At the HSE06 level, Cu2GaBS4 [I-4] shows a theoretical least direct gap of 3.08 eV and a theoretical band gap with spin-orbit coupling of 3.07 eV.

According to HSE06, CaIr2O6 [P-31m] has a theoretical least direct gap of 1.49 eV.

According to HSE06, CaAg2SnS4 [I-42m] has a theoretical least direct gap of 2.10 eV.

According to r2SCAN+rVV10, layered LiNbO2 has a theoretical least direct gap of 1.84 eV.

According to HSE06, Sr3La4O9 [Cc] has a theoretical least direct gap of 5.36 eV, a density of 6.14 g/cm³ and an energy above competing phases of 59 meV/atom.

According to HSE06, BaSnF6 [R-3] has a theoretical least direct gap of 7.92 eV.

According to r2SCANh, ilmenite-type CuVO3 [R-3] has a theoretical least direct gap of 1.40 eV, a density of 5.45 g/cm³ and an energy above competing phases of 48 meV/atom.

According to HSE06, Ca3(BO3)As [P63/mmc] has a theoretical least direct gap of 3.05 eV.

At the HSE06 level, CaB2O4 [Pbcn] shows a theoretical least direct gap of 7.30 eV.

At the HSE06 level, MgCdSe2 [P-4m2] shows a theoretical least direct gap of 2.44 eV, a theoretical band gap with spin-orbit coupling of 2.31 eV, a density of 4.43 g/cm³ and an energy above competing phases of 5 meV/atom.

At the HSE06 level, post-perovskite CaPtO3 shows a theoretical least direct gap of 3.21 eV.

According to HSEsol, Cd2SeS [P3m1] has a theoretical least direct gap of 1.63 eV, a theoretical band gap with spin-orbit coupling of 1.52 eV, a density of 5.31 g/cm³ and an energy above competing phases of 8 meV/atom.

According to HSE06, CaAg2Te2 [P-3m1] has a theoretical least direct gap of 1.79 eV.

According to HSE06, CuGa2AsS2 [I-4m2] has a theoretical least direct gap of 1.17 eV.

At the HSE06 level, Ba3NiO4 [R-3c] shows a theoretical least direct gap of 3.62 eV and a theoretical band gap with spin-orbit coupling of 3.50 eV.

At the HSE06 level, NaTaN2 [R-3m] shows a theoretical least direct gap of 2.94 eV, a theoretical band gap with spin-orbit coupling of 2.22 eV, a density of 8.10 g/cm³ and an energy above competing phases of -160 meV/atom.

According to HSE06, Ho2Te3 [Fddd] (remark: 4f levels left out) has a theoretical least direct gap of 1.19 eV.

According to HSE06, AgZnInSe3 [I-42d] has a theoretical least direct gap of 1.27 eV.

At the r2SCAN level, ScMoO4 [P-1] shows a theoretical least direct gap of 1.01 eV.

According to HSE06, Ga3O3N [R-3m] has a theoretical least direct gap of 3.39 eV and a theoretical band gap with spin-orbit coupling of 3.39 eV.

At the HSE06 level, Cu2MgIn2S5 [Cm] shows a theoretical least direct gap of 1.26 eV.

At the r2SCAN+rVV10 level, BaC4O4 [I4/mcm] shows a theoretical least direct gap of 3.11 eV.

At the HSE06 level, Cu2CdGeTe2S2 [C2] shows a theoretical least direct gap of 1.13 eV, a theoretical band gap with spin-orbit coupling of 1.03 eV, a density of 5.42 g/cm³ and an energy above competing phases of 30 meV/atom.

At the HSE06+D3 level, ScGaTe3 [Cmc2_1] shows a theoretical least direct gap of 0.81 eV, a density of 5.66 g/cm³ and an energy above competing phases of 20 meV/atom.

Experimentally, LuVO4 (I41/amd) has a band gap of 3.79 eV (normal-incidence reflectance maximum). At the r2SCAN level, zircon-type LuVO4 [I41/amd] shows a theoretical least direct gap of 3.32 eV.

At the HSE06 level, Cu2SiSe2S [Cmc21] shows a theoretical least direct gap of 2.10 eV.

Experimentally, HgCd4Te5 (alloy, F-43m) has a band gap of 1.05 eV (300 K, optical transmission). At the HSE06 level, HgCd4Te5 [I-4] shows a theoretical least direct gap of 1.24 eV and a theoretical band gap with spin-orbit coupling of 0.93 eV.

At the HSE06 level, Rb2TiTeO6 [R3] shows a theoretical least direct gap of 3.95 eV.

At the HSE06 level, SrDy2O4 [Pnma] (remark: 4f levels left out) shows a theoretical least direct gap of 5.22 eV.

According to HSE06, Sr2Al2O5 [Pbca] has a theoretical least direct gap of 5.92 eV, a theoretical band gap with spin-orbit coupling of 5.92 eV, a density of 4.17 g/cm³ and an energy above competing phases of 26 meV/atom.

At the rev-vdW-DF2 level, Na2AuBi [Cmcm] shows a theoretical least direct gap of 0.38 eV.

According to HSE06, Pb4Hf3TeO13 [R3m] has a theoretical least direct gap of 3.22 eV and a theoretical band gap with spin-orbit coupling of 2.36 eV.